Calculated properties

Compound; Space group; Case; experiment; Functional; Remark; Calculated direct band gap [eV]
Ge2O6ScTa; No. 225; at 4.5 GPa; -; HSE06; -; 2.863
RbF; P63/mmc; -; RbF (Fm-3m): band gap 10.3 eV; LDA; -; 4.916
rutile O2Sn; No. 136; -; band gap 3.6 eV (tetragonal); PBE; doubtful; 0.627
vacancy-ordered double perovskite Br6K2Sn; No. 225; +0.8% biaxial strain in the (001) plane; -; PBE0@PBE; -; 2.989
ZrGeO4; I-4m2; +3% biaxial strain in the (110) plane, other dimensions held; -; MS2; -; 3.071
t-O2Zr; -; -; O2Zr (tetragonal, P42/nmc): smallest direct gap 5.87 eV (film, nanostructure, 5 nm layers in Al2O3 nanolaminate, Al2O3 absorption subtracted, optical transmission and reflection); HSE03; -; 5.538
In2TeSe; R3m; at 8 GPa; -; PBE0@PBE; -; 1.538
AlGa2N3; No. 156; at 9 GPa; AlGa2N3 (alloy, P63mc): band gap 4.09 eV (film, photoluminescence peak); HSE06@PBE; -; 4.027
Al2GaInO6; No. 146; -; -; LDA; -; 3.448
HfO6Sn2Zr; No. 123; on the lattice of Pb2HfZrO6; -; HSEsol; -; 2.630
Al3O6Y; No. 146; on the lattice of InAl3O6; -; r²SCAN; -; 6.226
BrCl2Cs3IRb; No. 123; -; -; WC; -; 4.253
As4S3Se3; -; atomically thin sheet, +2% uniaxial strain along a shortest lattice vector, other dimensions held; -; HSE06; -; 3.122
ClIn2P; No. 187; -; -; HSE06@PBE; -; 1.185
Br6Cs2SnZn; No. 87; -; -; HSE06@PBE; -; 2.598
C40 CrSi2; -; +3% uniaxial strain along [0001], other dimensions held; unstrained CrSi2 (P6222): smallest direct gap 0.67 eV (optical absorption); GW (G0W0 from PBE); -; 0.756
AsSbSeTe2; R3m; -; -; PBE+D3(BJ); -; 0.270
PbHg4S5; Imm2; +2% biaxial strain in the (100) plane, other dimensions held; -; PBE; -; 0.768
O4SiZr; No. 186; -; -; PBEsol; -; 5.024
BiSbTe3; R3m; -; -; B3PW91; -; 0.643
HfO8Si3; No. 3; +0.75% biaxial strain in the (001) plane; -; HSE06@PBE; -; 6.625
rock-salt RbI; Fm-3m; -; band gap 6.1 eV (rocksalt); HSE06+D4; -; 4.752
SnSe2; -; sheet; -; HSE06@PBE; -; 1.753
B1 BrCs; -; -; BrCs (CsCl type, Pm-3m): band gap 7.3 eV (mostly low-temperature values); HSE06; -; 5.370